DFT results

At the r2SCAN+D3(BJ) level, Zr2TeSeS2 (P2/m) (2 + 2 superlattice) shows a density ρ of 4.859 g cm⁻³, a mean distance to the closest neighbouring atom of 2.641 Å, a lattice parameter a of 6.511 Å, a cell length b of 3.758 Å, a unit-cell parameter c of 12.67 Å and a β (conventional cell) of 92.74 deg.
According to MACE-MPA-0 (machine-learned potential), BaGa3Al (I4mm) has a C44 of 39.37 GPa, a νH of 0.252, a longitudinal wave velocity of the polycrystalline aggregate of 4.027 km/s, a transverse acoustic velocity vT in polycrystalline form of 2.318 km/s and a θD from the mean sound velocity of 268.2 K.
According to DFT (PBEsol), MnCuCo4Sn2 (P4/mmm) (1 + 1 superlattice) (remark: doubtful) has a unit-cell parameter c of 6.775 Å.
At the GAM level, ZrTiIr (No. 74) shows an electronic density of states near the Fermi level (within about 0.4 eV) of 0.818 states/eV per atom.
According to HSE06 hybrid DFT, YSF (C2/m) has an atomic volume of 19 Å3/atom. Experimentally, YSF (P63/mmc) has a volume of 19.88 Å³/atom (diffraction).
At the r2SCAN meta-GGA level, BaZnBiH (P3m1) shows a formation energy of -0.7 eV per atom.
According to WC, MnWP2 (No. 194) has an electronic density of states near the Fermi level (within about 0.4 eV) of 0.524 states/eV per atom, a spin polarization P close to the Fermi level of -6.97 % and a largest local spin magnetic moment μ_spin of 1.567 μ_B.
According to PET-OMat-S (machine-learned potential), Ni6SnSb (No. 187) (superlattice period 1 + 1) has a VRH shear modulus G of 58.75 GPa, a VRH Young's modulus of 157.9 GPa, a highest Γ-point phonon frequency of the simulation cell of 259.0 cm⁻¹, a νH of 0.344, a longitudinal wave velocity of the polycrystalline aggregate of 5.082 km/s and a transverse acoustic velocity vT in polycrystalline form of 2.481 km/s.
According to DFT (PBEsol), MnMoIr6 (No. 187) (superlattice period 1 + 1) has a formation energy of -0.2 eV per atom.
At the RPA@r2SCAN level, InB2 (P6/mmm) (remark: doubtful: it includes the strain energy of another functional's geometry) shows a formation energy of 0.5 eV per atom.
According to r2SCAN meta-GGA, Ca2MgBeSb2H2 (No. 156) (superlattice period 3 + 3) has a calculated energy gap of 0.8 eV.
According to r2SCAN meta-GGA, Pd4NiCu3 (No. 123) has a magnetic moment of 0.2 μ_B/atom.
According to MS-PBEl, Ta5V5Ru2 (No. 47) (superlattice period 1 + 1) has an electronic density of states near the Fermi level (within about 0.4 eV) of 0.945 states/eV per atom.
At the rev-vdW-DF2 level, NbMoAs4 (No. 10) (superlattice period 1 + 1) shows an electronic density of states near the Fermi level (within about 0.4 eV) of 0.371 states/eV per atom.
According to DFT (PBEsol), TaMnO2F4 (No. 123) (superlattice period 1 + 1) has an optical reflectance for 589 nm light of 6.194 %, an index of refraction at 589 nm of 1.599, an index of refraction at 193 nm of 1.057 and a k (193 nm) of 0.855.
At the DFT (PBEsol) level, LaScPd2Ga2 (No. 164) shows a formation energy of -0.9 eV per atom.
At the DFT-LDA level, a 2D slab of MnSeTe (parallel bilayer, Se-on-Te stacking) shows a magnetic moment of 0.9 μ_B/atom.
According to HSE06 hybrid DFT, chalcopyrite CuGaS2 has a lattice parameter a of 5.362 Å, a unit-cell parameter c of 10.53 Å, a density ρ of 4.332 g cm⁻³, a mean distance to the closest neighbouring atom of 2.299 Å and a mean interatomic distance between gallium and its 4 nearest neighbouring atoms of 2.291 Å. Measurements on it find a = 5.36, c = 10.49 Å (chalcopyrite, 298 K) and a density of 4.4 g/cm³ (gallite).
At the vdW-DF3-opt1 level, CaPdAlGe (No. 160) shows an electronic density of states near the Fermi level (within about 0.4 eV) of 0.465 states/eV per atom.
At the r2SCAN meta-GGA level, Ti4Ni3Pt3 (No. 38) (superlattice period 1 + 1) shows a formation energy of -0.7 eV per atom.
According to HSE06 hybrid DFT, ordered Fe2TiSi0.5Ge0.5 (No. 123) (superlattice period 3 + 3) has a formation energy of -0.2 eV per atom.
According to PET-OMat-S (machine-learned potential), Ti4InPb (Amm2) (1 + 1 superlattice) has an atomic volume of 19 Å3/atom.
According to r2SCAN meta-GGA, ordered ScAs0.5Sb0.5 (No. 166) has a formation energy of -1.4 eV per atom.
According to DFT (PBEsol), LaAuCuGaSn (No. 28) (superlattice period 2 + 2) has a mean interatomic distance between tin and its 4 nearest neighbouring atoms of 2.660 Å.